Computed values

Zr₂PtIr₃Si₄ [P-4m2] by PET-OMat-S (machine-learned potential) → V/N 16 A^3/atom
ordered NbBr₃.₅Cl₀.₅ [Cm] by rVV10 → V/N 28 A^3/atom
TaNb4P5 [R-3m], at 6 GPa by rev-vdW-DF2 → V/N 16 A^3/atom
TaRh [P4/nmm] by PET-OMat-S (machine-learned potential) → V/N 16 A^3/atom
Ni4AgSe8 [F-43m], +1.6% uniaxial strain along [111] by PET-OMAD-S (machine-learned potential) → V/N 20 A^3/atom
C₆H₁₀Cl₄N₄Pt [P-1] by r2SCAN+D3(BJ)-ATM → V/N 12 A^3/atom; vs lab value: volume 12.15 Å³/atom (293 K, diffraction)
Ti₄V₅ [I4/mmm] by PET-OMat-S (machine-learned potential) → V/N 15 A^3/atom
FeSnAl [I4mm] by LDA → V/N 15 A^3/atom
Ti2TaV3C4 [P-3m1] by MACE-MPA-0 (machine-learned potential) → V/N 12 A^3/atom
hexagonal molybdenum disilicide, +1.6% biaxial strain in the (10-10) plane by BEEF-vdW → V/N 14 A^3/atom; vs lab value: unstrained MoSi2 (I4/mmm): volume 13.42 Å³/atom (diffraction)
SnMg₂F₆ [P-62m], -1% uniaxial strain along [0001] by PET-OMat-S (machine-learned potential) → V/N 14 A^3/atom
TaPt₂SSe₅ [P3m1] by BEEF-vdW (remark: doubtful: it relaxed to a cell whose proportions differ from the given one's by over 8%) → V/N 24 A^3/atom
LaRuSi2 [Cmcm] by r2SCAN → V/N 19 A^3/atom
ZrTa3Pt2Ge4 [Cm], -1% uniaxial strain along [001] by PET-OMAD-S (machine-learned potential) → V/N 16 A^3/atom
V2CoNiSi2 [P-4m2], +1% biaxial strain in the (001) plane by PBEsol → V/N 13 A^3/atom
MnCoGa [I4mm] by PBEsol → V/N 12 A^3/atom